{"compound": "InAlSe3", "space_group": "Cc", "method": "DFT (PBEsol)", "crystal density [g/cm³]": 4.708, "⟨d_NN⟩ [Å]": 2.413, "unit-cell parameter a [Å]": 6.817, "b-axis length [Å]": 12.06, "unit cell dimension c [Å]": 6.744, "conventional unit-cell parameter β [deg]": 105.5}
{"compound": "marcasite FeS2", "space_group": "Pnnm, no. 58", "method": "DFT (PBEsol)", "crystal density [g/cm³]": 5.103, "⟨d_NN⟩ [Å]": 2.195, "unit-cell parameter a [Å]": 4.370, "b-axis length [Å]": 5.338, "unit cell dimension c [Å]": 3.347, "average distance d_avg from S to the 3 nearest atoms [Å]": 2.206, "measured": "density 4.9 g/cm³ (marcasite), a = 4.445, b = 5.425, c = 3.386 Å (diffraction, on the paper's own axes)"}
{"compound": "LiNbO3-type MgTiO3", "space_group": "R3c", "method": "DFT (PBEsol)", "crystal density [g/cm³]": 3.929, "⟨d_NN⟩ [Å]": 1.890, "unit-cell parameter a [Å]": 5.068, "unit cell dimension c [Å]": 13.70, "average distance d_avg from Mg to the 6 nearest atoms [Å]": 2.093, "measured": "a = 5.077, c = 13.716 Å (LiNbO3-type, quenched from 21 GPa and 1600 °C, measured at ambient pressure, powder X-ray diffraction); MgTiO3 (R-3): density 3.85 g/cm³"}
{"compound": "ScGaO3", "space_group": "R-3, no. 148", "method": "DFT (PBE)", "crystal density [g/cm³]": 4.902, "⟨d_NN⟩ [Å]": 1.991, "unit-cell parameter a [Å]": 5.220, "unit cell dimension c [Å]": 14.01, "average distance d_avg from Ga to the 6 nearest atoms [Å]": 2.043}
{"compound": "SnGeBiSb3Te8", "space_group": "Cm", "method": "PBE+D3(BJ)", "crystal density [g/cm³]": 6.756, "⟨d_NN⟩ [Å]": 2.992, "unit-cell parameter a [Å]": 27.44, "b-axis length [Å]": 4.304, "unit cell dimension c [Å]": 7.468, "conventional unit-cell parameter β [deg]": 95.32}
{"compound": "ordered NaTa0.5Nb0.5O3", "space_group": "P4/m, no. 83", "method": "DFT (PBE)", "crystal density [g/cm³]": 5.653, "⟨d_NN⟩ [Å]": 2.101, "unit-cell parameter a [Å]": 5.538, "unit cell dimension c [Å]": 3.983, "average distance d_avg from Nb to the 6 nearest atoms [Å]": 1.990, "average distance d_avg from Ta to the 6 nearest atoms [Å]": 1.995}
{"compound": "Tl3AsSe2S", "space_group": "Cm, no. 8", "method": "r2SCAN meta-GGA", "crystal density [g/cm³]": 7.089, "⟨d_NN⟩ [Å]": 2.647, "unit-cell parameter a [Å]": 7.540, "b-axis length [Å]": 9.904, "unit cell dimension c [Å]": 6.245, "conventional unit-cell parameter β [deg]": 118.1}
{"compound": "In2Ga2MgCdO8", "space_group": "Pm", "method": "DFT (PBEsol)", "crystal density [g/cm³]": 6.133, "⟨d_NN⟩ [Å]": 2.009, "unit-cell parameter a [Å]": 5.850, "b-axis length [Å]": 3.354, "unit cell dimension c [Å]": 8.962, "conventional unit-cell parameter β [deg]": 102.6}